## orthorhombic RuTiS4 (Cmmm), at 2.5 GPa
r²SCAN+rVV10 results
theoretical E_g: 0.0 eV

## 3R-NbS2
PBE+D3(BJ) results
crystallographic density D_x: 4.678 g/cm^3
mean distance to the closest neighbouring atom: 2.467 Å
a-axis length: 3.304 Å
c-axis lattice parameter: 17.69 Å
average nearest-neighbor distance at the 6-coordinate Nb site: 2.468 Å
experimental value: density = 4.4 g/cm³ (rhombohedral, 298 K), a = 3.33, c = 17.81 Å (3R)

## rhombohedral Mg2Zn3O5 (R3m)
PBEsol results
enthalpy of formation: -1.9 eV per atom

## Zr2CSn MAX phase (P63/mmc)
PET-OMAD-S (machine-learned potential) results
enthalpy of formation: -0.9 eV per atom

## Hf3S5Se, isolated sheet, +1.5% biaxial strain in its plane
RPBE results
average electron effective mass: 0.48 m0

## tetragonal HfV3O8 (P-4m2)
AM05 results
maximum local spin moment: 1.065 Bohr magnetons

## monoclinic In2Ga2PAs3 (Pm), -3.6% biaxial strain in the (001) plane
PET-OMat-S (machine-learned potential) results
strain energy: 24.35 meV atom⁻¹
mean biaxial stress (tension positive): -4.235 GPa

## orthorhombic NaTaO3 (Pnma), -1% uniaxial strain along [001]
PBE results
a-axis length: 5.602 Å
unit cell dimension b: 7.863 Å
c-axis lattice parameter: 5.472 Å
crystallographic density D_x: 6.942 g/cm^3
mean distance to the closest neighbouring atom: 2.080 Å
smallest first-neighbour distance of tantalum: 1.994 Å
experimental value: NaTaO3 (perovskite, Pnma): a = 3.881 Å (pseudocubic one-formula cell, on the paper's own axes); unstrained NaTaO3 (Pnma): density = 7.127 g/cm³ (single crystal)

## trigonal PdTe2 (P-3m1)
PBEsol results
wavenumber of the lowest-lying optical phonon at the Brillouin zone centre (negative if imaginary): 75.56 cm-1

## NaTl-type LiZn (Fd-3m)
PBEsol results
remark: doubtful
crystallographic density D_x: 4.318 g/cm^3
mean distance to the closest neighbouring atom: 2.624 Å
a-axis length: 6.060 Å
average nearest-neighbor distance at the 8-coordinate Zn site: 2.624 Å
experimental value: a = 6.209 Å

## zincblende CdTe (F-43m), -1% uniaxial strain along [001]
Stillinger-Weber (force field) results
remark: without LO-TO splitting
highest-frequency Γ mode without LO–TO splitting: 171 cm-1
experimental value: unstrained CdTe (F-43m): highest zone-centre phonon = 141 cm⁻¹ (Raman scattering)

## Al4P2AsSb (R3m)
r²SCAN+SOC results
elastic modulus C33: 154.4 GPa
elastic modulus C44: 38.08 GPa
polycrystalline Poisson's ratio ν (Hill average): 0.256
empirically estimated Vickers hardness: 6.611 GPa
v_L (polycrystal): 6.373 km/s
aggregate shear-wave velocity V_S: 3.651 km/s